Computed values

r2SCAN+U+rVV10 run on Fe9O11(OH)4Br [P1] finished: average volume per atom = 11.6 Å³/atom
r2SCAN+rVV10 run on Bi2Mg9Te6 [I213] finished: average volume per atom = 31.6 Å³/atom
r2SCAN meta-GGA run on SrSi9 [R-3m] finished: average volume per atom = 21.2 Å³/atom
r2SCAN+rVV10 run on In4As2S3 [P63/mmc] finished: average volume per atom = 25.7 Å³/atom
r2SCAN+rVV10 run on HfW2O6 [P21/c] finished: average volume per atom = 11.4 Å³/atom
r2SCAN meta-GGA run on CoPd [Cmcm] finished: average volume per atom = 13.1 Å³/atom
r2SCAN+U run on ScCrO4 [I41/amd] finished: average volume per atom = 11.6 Å³/atom
r2SCAN meta-GGA run on VWSn2 [P-3m1] finished: average volume per atom = 24.1 Å³/atom
r2SCAN meta-GGA run on CoAs2 [Pa-3] finished: average volume per atom = 15.6 Å³/atom [expt.: CoAs2 (P21/c): volume 15.42 Å³/atom (diffraction)]
r2SCAN meta-GGA run on NaSrOsTcO6 [R3] finished: average volume per atom = 11.7 Å³/atom
r2SCAN+rVV10 run on In2WO6 [Pbcn], non-spin-polarized finished: average volume per atom = 12.0 Å³/atom
r2SCAN meta-GGA run on Ni3ScF15 [P-1], no spin finished: average volume per atom = 12.7 Å³/atom
r2SCAN meta-GGA run on LiMnPd2 [P-6m2] finished: average volume per atom = 14.6 Å³/atom
r2SCAN+U run on VO2 [Pmma] finished: average volume per atom = 9.9 Å³/atom [expt.: VO2 (P21/c): volume 9.79 Å³/atom (diffraction)]
r2SCAN meta-GGA run on LuAl3O6 [Pna21] finished: average volume per atom = 10.4 Å³/atom
r2SCAN+rVV10 run on CoBr2 [Pnnm] finished: average volume per atom = 23.2 Å³/atom
r2SCAN+U run on LiCoBr2F [C2/m] finished: average volume per atom = 19.4 Å³/atom
r2SCAN meta-GGA run on Ta21Os8C18 [P-1], non-spin-polarized finished: average volume per atom = 12.2 Å³/atom
r2SCAN+U run on Gd2Ni2O5 [P21/m] finished: average volume per atom = 12.0 Å³/atom
r2SCAN+U run on TiV2O6 [Pnnm] finished: average volume per atom = 10.1 Å³/atom
r2SCAN+rVV10 run on Zn2OTe [P1] finished: average volume per atom = 20.4 Å³/atom
r2SCAN meta-GGA run on Mg2MnWN4 [P-1] finished: average volume per atom = 9.5 Å³/atom
r2SCAN meta-GGA run on K4MnGa3O8(OH)4 [P1] finished: average volume per atom = 13.9 Å³/atom
r2SCAN+U run on ErNi2ScO5 [Pbam] finished: average volume per atom = 10.7 Å³/atom
r2SCAN meta-GGA run on Li3Ba3BeB23 [P4mm] finished: average volume per atom = 10.6 Å³/atom
r2SCAN meta-GGA run on LaSc3Si3 [R3c] finished: average volume per atom = 21.9 Å³/atom
r2SCAN meta-GGA run on PdHfO4 [P21/c] finished: average volume per atom = 11.0 Å³/atom
r2SCAN meta-GGA run on YTiN [P-421m] finished: average volume per atom = 16.4 Å³/atom
r2SCAN+rVV10 run on ordered GeSe0.5S0.5 [Pm] finished: average volume per atom = 22.4 Å³/atom
HSE06 hybrid DFT run on RbLu(NO3)4 [P-421c] finished: average volume per atom = 16.6 Å³/atom
r2SCAN meta-GGA run on Nb5O7 [Cmmm] finished: average volume per atom = 12.2 Å³/atom
r2SCAN meta-GGA run on Ti4O3N2 [C2/m] finished: average volume per atom = 9.7 Å³/atom